Simulation summary

mBEEF run on BaSrAg4Al2 [C2/m], 2 + 2 superlattice (remark: doubtful: it includes the strain energy of another functional's geometry) finished: formation enthalpy = -0.30 eV atom⁻¹
r2SCAN meta-GGA run on IrCeSi [#109] finished: formation enthalpy = -0.99 eV atom⁻¹
PET-MAD-S 1.6 (machine-learned potential) run on Cu2SnSb [P-6m2] finished: formation enthalpy = 0.01 eV atom⁻¹
DFT (PBEsol) run on NiW4 [#87] finished: formation enthalpy = 0.21 eV atom⁻¹
DFT (PBEsol) run on CuIrTi2Zr2 [#123], (1+1) SL finished: formation enthalpy = -0.39 eV atom⁻¹
HSE06 hybrid DFT run on AlTe [P63/mmc] finished: formation enthalpy = -0.26 eV atom⁻¹
DFT-LDA run on Ir3Nb [#194] (remark: doubtful: it includes the strain energy of another functional's geometry) finished: formation enthalpy = -0.61 eV atom⁻¹
r2SCAN meta-GGA run on Ti2PSe2, isolated sheet (remark: doubtful: it includes the strain energy of another functional's geometry) finished: formation enthalpy = -1.28 eV atom⁻¹
HSE06 hybrid DFT run on GaNiAu2 [#139] (remark: doubtful: it includes the strain energy of another functional's geometry) finished: formation enthalpy = -0.07 eV atom⁻¹
r2SCAN+SOC run on Y2Si3Ge3 [#12], (2+2) SL finished: formation enthalpy = -0.41 eV atom⁻¹
vdW-DF2 run on MnCo2Sn [P4/mmm] finished: formation enthalpy = 0.12 eV atom⁻¹ [expt.: MnCo2Sn (Fm-3m): formation enthalpy -0.1617 eV/atom (powder, 298 K, high-temperature direct synthesis calorimetry)]
DFT-LDA run on Co3PtZr2Si2Ge2 [#6], (2+2) SL (remark: doubtful: it includes the strain energy of another functional's geometry) finished: formation enthalpy = -0.78 eV atom⁻¹
PET-OMat-S (machine-learned potential) run on AlTi2HfN [#63] finished: formation enthalpy = -1.02 eV atom⁻¹
PET-OMat-S (machine-learned potential) run on GaAlPd2 [#123], (1+1) SL finished: formation enthalpy = -0.71 eV atom⁻¹
PET-MAD-S 1.6 (machine-learned potential) run on W2VSi3C6 [#156] finished: formation enthalpy = 0.08 eV atom⁻¹
DFT (PBEsol) run on ZnSc2S [#63] finished: formation enthalpy = -1.17 eV atom⁻¹
PET-OMAD-S+D3(BJ) (machine-learned potential) run on chalcopyrite GaAgS2 [#122] finished: formation enthalpy = -0.57 eV atom⁻¹ [expt.: formation enthalpy -302.8 kJ/mol (298 K, EMF)]
HSE06 hybrid DFT run on Sn2HgCdSe2 [#51], (2+2) SL (remark: doubtful: it includes the strain energy of another functional's geometry) finished: formation enthalpy = -0.22 eV atom⁻¹
RPA@r2SCAN run on MnP-type IrSi [Pnma] finished: formation enthalpy = -0.65 eV atom⁻¹ [expt.: formation enthalpy -133.89 kJ/mol]
RPA@r2SCAN run on GaFeCr2 [#71] finished: formation enthalpy = -0.04 eV atom⁻¹
DFT-LDA run on SrLu2H8 [P4/mmm] (remark: doubtful: it includes the strain energy of another functional's geometry) finished: formation enthalpy = -0.48 eV atom⁻¹
PET-OMAD-S (machine-learned potential) run on Ca2CuZn4Ge3 [P-4m2] finished: formation enthalpy = -0.35 eV atom⁻¹
DFT (PBEsol) run on RbCsBr2Cl4 [#166], (1+1) SL finished: formation enthalpy = -1.19 eV atom⁻¹
DFT-LDA run on FeCu3Se2S2 [#111], (2+2) SL finished: formation enthalpy = -0.28 eV atom⁻¹